AsPO4 (Pnma): calculated and measured properties

### Volume
| source | value | notes |
|---|---|---|
| experiment | 12.71 Å³/atom | diffraction |
| PBE+D3(BJ) | 12.77 Å³/atom | calculated |
| r2SCAN+rVV10 | 12.39 Å³/atom | calculated |
| DFT-LDA | 11.52 Å³/atom | calculated |
| rev-vdW-DF2 | 12.52 Å³/atom | calculated |
| SevenNet-l3i5+D3(BJ) (machine-learned potential) | 12.6 Å³/atom | calculated |
| PET-MAD-S 1.6+D3(BJ) (machine-learned potential) | 12.45 Å³/atom | calculated |
| SevenNet-0+D3(BJ) (machine-learned potential) | 12.96 Å³/atom | calculated |
| r2SCAN+D4 | 12.53 Å³/atom | calculated |
| HSE06+D3 | 12.44 Å³/atom | calculated |
| MACE-MPA-0+D3(BJ) (machine-learned potential) | 12.93 Å³/atom | calculated |
| r2SCAN+D3(BJ) | 12.39 Å³/atom | calculated |